Computed values

1. Zr30PtSn18Si5 (R-3m, No. 166): r2SCAN bulk elastic modulus 117 GPa
2. Ca2CuGa (P2_1/m, No. 11): r²SCAN+rVV10 bulk elastic modulus 41 GPa
3. Th6Mn23-type Zr6Fe23 (Fm-3m): r2SCAN bulk elastic modulus 147 GPa
4. VW2O6 (P4_2/mnm, No. 136): r2SCAN bulk elastic modulus 267 GPa
5. ScNb3(PO4)6 (R3, No. 146): r²SCAN+rVV10 bulk elastic modulus 56 GPa
6. La7Ir5 (C2/m, No. 12): r²SCAN+rVV10 bulk elastic modulus 44 GPa
7. NaYO2 (C2/c): r2SCAN bulk elastic modulus 101 GPa
8. zircon-type terbium orthoarsenate: r²SCAN+rVV10 bulk elastic modulus 149 GPa
9. InSn2I5 (I4/mcm, No. 140): r²SCAN+rVV10 bulk elastic modulus 16 GPa
10. ordered Ba1.5Ca0.5Zn (P4mm, No. 99): r²SCAN+rVV10 bulk elastic modulus 17 GPa
11. RaAl2O4 (P6322): r²SCAN+rVV10 bulk elastic modulus 96 GPa
12. Rb2Ga2Sb2O7 (P-3m1, No. 164): r2SCAN bulk elastic modulus 48 GPa
13. LiCd2GaTe4 (I-4): r²SCAN+rVV10 bulk elastic modulus 37 GPa
14. Sr2HfS4 (Pbam, No. 55): r²SCAN+rVV10 bulk elastic modulus 60 GPa
15. triclinic cupric tungstate: r2SCAN bulk elastic modulus 117 GPa; vs experiment: bulk modulus 139 GPa (triclinic cuproscheelite, high-pressure powder x-ray diffraction)
16. MgMn9Co8Al18 (C2/m): r2SCAN bulk elastic modulus 102 GPa
17. Ca3Ni6Ge2 (Im-3m, No. 229): r2SCAN bulk elastic modulus 95 GPa
18. LaZrSb (P4/nmm): r2SCAN bulk elastic modulus 73 GPa
19. SrHfAs2 (R-3m, No. 166): r2SCAN bulk elastic modulus 74 GPa
20. Ta2Se (P4/nmm, No. 129): r2SCAN bulk elastic modulus 65 GPa
21. CdAl4P4Se (R3m): r²SCAN+rVV10 bulk elastic modulus 83 GPa
22. AuZnAl (F-43m, No. 216): r2SCAN bulk elastic modulus 106 GPa
23. Mn13Ge2 (P-1, No. 2): r2SCAN bulk elastic modulus 80 GPa
24. Ge2Te3 (P-31m, No. 162): r²SCAN+rVV10 bulk elastic modulus 32 GPa